DFT results

At the DFT (r2SCAN) level, MoTe$_2$F (space group No. 166) (remark: doubtful: a missing or small moment may come from starting with too little spin, or none) shows a ΔE$_f$ of -0.41 eV atom⁻¹.
At the HSEsol level, Al$_4$SnCo$_7$ (space group No. 164) shows a calculated energy gap of 0.00 eV.
According to mBJ, Zn4InAlO7 (space group P63/mmc) has a calculated energy gap of 2.93 eV.
At the DFT-LDA level, sulphur (S) (space group No. 148) (pressurized to 1.5 GPa) shows a calculated minimum direct energy gap of 1.932 eV.
At the DFT (PBEsol) level, ScSnN2 (space group P4/mmm) shows a ΔE$_f$ of -0.74 eV atom⁻¹.
At the hybrid DFT (HSE06) level, TiWSr$_2$O$_6$ (space group No. 12) shows a D(E) averaged from about 0.2 eV below to about 0.2 eV above E$_F$ of 0.242 states/eV per atom.
At the WC level, LaVSe4 (space group I41/a) shows a calculated energy gap of 0.31 eV.
At the DFT (r2SCAN) level, Pt$_4$Zr$_3$Sb$_4$ (space group No. 121) shows a Hill-averaged shear modulus G$_H$ of 52.96 GPa, a Young's modulus (Voigt–Reuss–Hill average) of 139.0 GPa, a C11 of 182.3 GPa, a C12 of 95.41 GPa and a C13 of 93.46 GPa.
According to HSEsol, ilmenite CdTiO3 (space group R-3) (at 6 GPa) has a calculated minimum direct energy gap of 4.752 eV. Measurements on CdTiO3 (R-3) find a band gap of 4.0 eV (film, 151.04 nm, UV-Vis transmission).
According to DFT (PBEsol), ZnPd$_4$Fe (space group No. 123) (remark: not the ground state) has a calculated energy gap of 0.00 eV.
According to MN12-SX, GeSb4STe6 (space group P-3m1) (remark: doubtful) has a calculated minimum direct energy gap of 0.534 eV.
According to vdW-DF, ReNbS$_3$Se (space group No. 156) has a D(E) averaged from about 0.2 eV below to about 0.2 eV above E$_F$ of 0.769 states/eV per atom, a spin polarisation in the vicinity of the Fermi level of 35.80 % and a maximum spin magnetic moment on a single atom of 0.583 μ_B.
According to MS-PBEl, Hg7S6Te (space group R-3m) has a calculated energy gap of 0.00 eV.
According to DFT-LDA, Re$_6$Fe$_7$ (space group No. 166) has a magnetic moment of 0.30 μB per atom.
At the DFT (PBEsol) level, Mn3Ga2Si (space group Cmmm) (on the lattice of Mn3Al2Si) shows a polycrystalline P-wave velocity of 5.809 km s⁻¹, a transverse sound velocity v$_t$ of the polycrystalline aggregate of 2.936 km s⁻¹ and an elastic Debye temperature θ$_D$ of 426.3 K.
At the DFT (r2SCAN) level, PbCaBa (space group No. 129) shows a directionally averaged hole effective mass (harmonic mean) of 0.351 m_e, a Hill-averaged shear modulus G$_H$ of 16.24 GPa, a Young's modulus (Voigt–Reuss–Hill average) of 40.54 GPa, a C11 of 53.55 GPa and a C12 of 5.86 GPa.
According to r2SCAN+rVV10, BiSn$_2$Ag$_6$Ni$_3$ (space group No. 156) has a cell volume per atom of 17.2 A^3/atom.
At the optPBE-vdW level, In$_2$Mn$_7$O$_6$ (space group No. 12) (remark: doubtful: it includes the strain energy of another functional's geometry) shows a ΔE$_f$ of -1.10 eV atom⁻¹.
According to SevenNet-l3i5 (machine-learned potential), silver indium telluride (AgInTe$_2$) (space group No. 38) has a ΔE$_f$ of -0.25 eV atom⁻¹. As measured, AgInTe2 (I-42d) has a formation enthalpy of -123 kJ/mol, or -0.3187 eV/atom.
At the DFT (r2SCAN) level, Ga$_3$Co$_4$Ge (space group No. 123) (remark: doubtful) shows a ΔE$_f$ of -0.15 eV atom⁻¹.
According to DFT (PBEsol), Pb3Sn2HgSe6 (space group C2/m) has a unit-cell parameter a of 18.48 Å, a unit-cell parameter b of 4.233 Å, a unit-cell parameter c of 8.427 Å, a density of 7.944 g/cm^3, an average distance from each atom to its closest neighbor of 2.954 Å and a β angle of the conventional unit cell of 103.5 °.
According to DFT (PBEsol), CoFeMn$_2$N$_4$ (space group No. 82) has a unit-cell parameter a of 4.179 Å, a unit-cell parameter c of 8.465 Å, a density of 6.307 g/cm^3 and an average distance from each atom to its closest neighbor of 1.809 Å.
At the MACE-MPA-0 (machine-learned potential) level, B-tantalum(V) oxide (space group No. 15) (+2.25% [100] uniaxial strain, lateral dimensions fixed) shows a strain energy of 5.366 meV atom⁻¹ and a uniaxial stress (tension positive) of 6.074 GPa.
According to mBEEF, NbKN$_2$ (space group No. 227) has a ΔE$_f$ of -0.92 eV atom⁻¹.